Calculations on triclinic ordered Zr₀.₅Ti₀.₅S₃ (P1̄) with rVV10 yield a mean atomic volume of 20.3 Å^3/atom. With HSE06 hybrid DFT, we obtain for tetragonal VTaP₂O₁₀ (P4mm) a mean atomic volume of 11.8 Å^3/atom. Calculations on triclinic SnZn₂Ag₄SiO₈ (P1) (ε_biax = -0.8% in the (100) plane) with HSE06 hybrid DFT yield a mean atomic volume of 14.1 Å^3/atom. Calculations on tetragonal Au₂Ti (I4/mmm) (ε_biax = +1.5% in the (110) plane) with MACE-MPA-0 (machine-learned potential) yield a mean atomic volume of 17.6 Å^3/atom. In the lab, unstrained Au2Ti (I4/mmm) shows a volume of 16.74 Å³/atom (diffraction). Calculations on monoclinic Fe₅Si (C2/m) (FM) with OFR2 yield a mean atomic volume of 10.9 Å^3/atom. Calculations on tetragonal Ni₂LuSi₃ (I4/mmm) with DFT (PBEsol) yield a mean atomic volume of 14.4 Å^3/atom. With DFT (PBEsol), we obtain for triclinic Cu₄Pb₄TeSSe₄ (P1̄) a mean atomic volume of 22.6 Å^3/atom. Calculations on AgCu2O4 (Imma) (-1% biaxial strain in the (010) plane) with PET-OMat-S (machine-learned potential) yield a mean atomic volume of 13.0 Å^3/atom. Calculations on In2Ga3Al3P8 (P3m1) with PET-OMat-S (machine-learned potential) yield a mean atomic volume of 22.2 Å^3/atom. Calculations on monoclinic ZnCd₄STeSe₃ (C2) (uniaxial strain ∥ [010]: +1.6%) with PET-OMAD-S (machine-learned potential) yield a mean atomic volume of 27.4 Å^3/atom. With r2SCAN meta-GGA, we obtain for LiMgAu8Zn2Ga4 (I4/mmm) a mean atomic volume of 16.2 Å^3/atom. With r2SCAN meta-GGA, we obtain for trigonal HfCu₂P₂ (P3̄m1) (ε_biax = -1.5% in the (0001) plane) a mean atomic volume of 14.9 Å^3/atom.